Simulation summary

wurtzite GaAs (P63mc) by QSGW with the vertex => fundamental gap from vertex-corrected quasiparticle self-consistent GW 1.57 eV, vertex-corrected QSGW direct band gap 1.57 eV [experiment: GaAs (cubic, F-43m): band gap = 1.35 eV, band gap = 1.4 eV (298 K)]
Sc₂CF₂ (R-3m, no. 166) by QSGW with the vertex => fundamental gap from vertex-corrected quasiparticle self-consistent GW 2.26 eV, vertex-corrected QSGW direct band gap 2.69 eV
YOBr (yttrium oxybromide) (R-3m, no. 166) by QSGW with the vertex => fundamental gap from vertex-corrected quasiparticle self-consistent GW 6.57 eV, vertex-corrected QSGW direct band gap 6.88 eV
LiZnN (F-43m) by QSGW with the vertex => fundamental gap from vertex-corrected quasiparticle self-consistent GW 2.42 eV, vertex-corrected QSGW direct band gap 2.42 eV [experiment: band gap = 1.91 eV (at an unstated temperature), band gap = 1.98 eV (photoacoustic spectroscopy)]